Simulation summary

| compound | symmetry | functional | remark | average volume per atom [Å³ per atom] | expt. |
|---|---|---|---|---|---|
| V₃Pt₂ | Fmmm | SOGGA | - | 13.6 | - |
| K₂Au₂ZrTe₄ | C222 | DFT (r2SCAN) | - | 33.0 | - |
| InGaSeTe | P63mc | rVV10 | - | 31.3 | - |
| Ag₃PSe₄ | P-43m | DFT (r2SCAN) | - | 25.2 | - |
| Cs₃Ag₂Cl₃IBr | I-4m2 | hybrid DFT (HSE06) | - | 39.9 | - |
| HMgOF | Pmn21 | r²SCAN-L | - | 8.6 | HMgOF (Pnma): volume 9.10 Å³/atom (diffraction) |
| Ba3Al2O6 | I4/mmm | rigid-ion Morse (force field) | - | 14.7 | - |
| MgGa₂Se₃Te | C2 | DFT (PBEsol) | - | 26.7 | - |
| Ir4Pb3Ge | Pmm2 | DFT (PBEsol) | - | 19.4 | - |
| HfSe3 | P21/m | r²SCAN+D3(BJ) | - | 23.5 | - |
| orthorhombic KCNS | - | DFT (r2SCAN) | - | 20.9 | volume 20.93 Å³/atom (diffraction) |
| PoS₂ | Fm-3m | DFT (LDA) | - | 24.1 | - |
| Cd3ZnSe3Te | Cm | PET-OMat-S (machine-learned potential) | - | 29.8 | - |
| CuFeS2 | I-42d | N12 | not the ground state; doubtful | 16.0 | volume 18.22 Å³/atom (diffraction) |
| Y₂Sc₂Cu₄O₄TeSe₃ | I4mm | DFT (r2SCAN) | - | 16.2 | - |
| Ti₃Se | Pm-3n | PET-OMat-S (machine-learned potential) | - | 15.8 | - |
| HfNb₂Ge | Cmcm | PET-OMat-S (machine-learned potential) | - | 18.5 | - |
| TiNb₃Al₆Pt₆ | Pmm2 | r²SCAN+D3(BJ) | - | 15.3 | - |
| TiNi₂Al₅ | I4/mmm | hybrid DFT (HSE06) | - | 13.7 | - |
| ZnHf₂O₅ | Cmcm | DFT (PBEsol) | - | 13.2 | - |
| Cu₃Ag₆Pd₃Sn₄ | Cm | DFT (PBEsol) | - | 16.4 | - |
| La₃RhZn₃Ge₂ | P-62m | DFT (r2SCAN) | - | 21.9 | - |
| SrPdSi3 | I4mm | DFT (PBEsol) | - | 18.2 | - |
| Co₅NiAl₆ | P2/m | DFT (r2SCAN) | - | 11.3 | - |